Compound & Symmetry & System & Method & Result & experiment \\
\hline
BiSbS3 & C2/m & - & HSE06+D3 & ρ 5.426 g cm⁻³; nearest-neighbor distance averaged over all atoms 2.512 Å; cell length a 14.45 Å; b 3.828 Å; c 9.484 Å; conventional unit cell angle β 95.00 degrees & - \\
As2 Hf3 Sb2 Zr1 & P-6m2 & - & DFT (r2SCAN) & ρ 9.715 g cm⁻³; nearest-neighbor distance averaged over all atoms 2.728 Å; cell length a 3.907 Å; c 26.38 Å & - \\
Na1 Sb2 Te4 & P3m1 & - & r2SCAN+rVV10 & ρ 5.565 g cm⁻³; nearest-neighbor distance averaged over all atoms 3.032 Å; cell length a 4.077 Å; c 16.10 Å; ⟨d$_{NN}$⟩ (Na site, 4-fold coordination) 3.064 Å & - \\
Ba2 Fe1 N6 Pb1 & P4/mmm & - & DFT-PBEsol & ρ 7.059 g cm⁻³; nearest-neighbor distance averaged over all atoms 2.142 Å; cell length a 4.202 Å; c 8.283 Å; mean distance between the N site and its first-shell neighbors 2.022 Å & - \\
Se4 Ta1 Zr1 & P-3m1 & - & r2SCAN+D3(BJ) & ρ 6.880 g cm⁻³; nearest-neighbor distance averaged over all atoms 2.640 Å; cell length a 3.637 Å; c 12.39 Å; ⟨d$_{NN}$⟩ (Zr site, 6-fold coordination) 2.661 Å & - \\
C1 Si1 Ti2 & P6$_{3}$/mmc & - & DFT (r2SCAN) & ρ 4.374 g cm⁻³; nearest-neighbor distance averaged over all atoms 2.259 Å; cell length a 3.051 Å; c 12.79 Å; ⟨d$_{NN}$⟩ (Si site, 12-fold coordination) 2.866 Å & a = 3.047, c = 12.804 Å (powder XRD) \\
H6 Pd1 Rb2 & Fm-3m & +0.5% biaxial strain parallel to (001) & hybrid DFT (HSE06) & ρ 2.962 g cm⁻³; nearest-neighbor distance averaged over all atoms 1.948 Å; minimum distance from Pd to its nearest neighbors 1.624 Å; longest Pd bond length in the first coordination shell 1.625 Å; (001) out-of-plane strain -0.384 % & - \\
Ge1 O4 Sn1 & P2$_{1}$/c & - & DFT (r2SCAN) & ρ 6.618 g cm⁻³; nearest-neighbor distance averaged over all atoms 1.915 Å; cell length a 5.464 Å; b 4.623 Å; c 5.476 Å; conventional unit cell angle β 112.1 degrees & - \\
Ag1 Li2 S3 Se1 Ta1 & P1 & - & DFT-PBEsol & ρ 3.894 g cm⁻³; nearest-neighbor distance averaged over all atoms 2.325 Å; cell length a 7.665 Å; b 7.758 Å; c 7.785 Å & - \\
Al1 F6 W1 & Fm-3m & - & DFT (r2SCAN) & ρ 4.732 g cm⁻³; nearest-neighbor distance averaged over all atoms 1.827 Å; cell length a 7.697 Å; ⟨d$_{NN}$⟩ (W site, 6-fold coordination) 2.054 Å & - \\
Ge1 Mg2 O4 & C2/m & - & DFT (r2SCAN) & ρ 4.462 g cm⁻³; nearest-neighbor distance averaged over all atoms 1.904 Å; cell length a 10.36 Å; b 2.963 Å; c 5.108 Å; conventional unit cell angle β 118.4 degrees & Ge1 Mg2 O4 (olivine, Pnma): density = 4.018 g/cm³ (298 K) \\
wurtzite MgO & - & - & DFT-PBEsol & ρ 2.828 g cm⁻³; nearest-neighbor distance averaged over all atoms 1.974 Å; cell length a 3.301 Å; c 5.016 Å; ⟨d$_{NN}$⟩ (Mg site, 4-fold coordination) 1.979 Å & MgO (periclase, Fm-3m): density = 3.6 g/cm³ (298 K) \\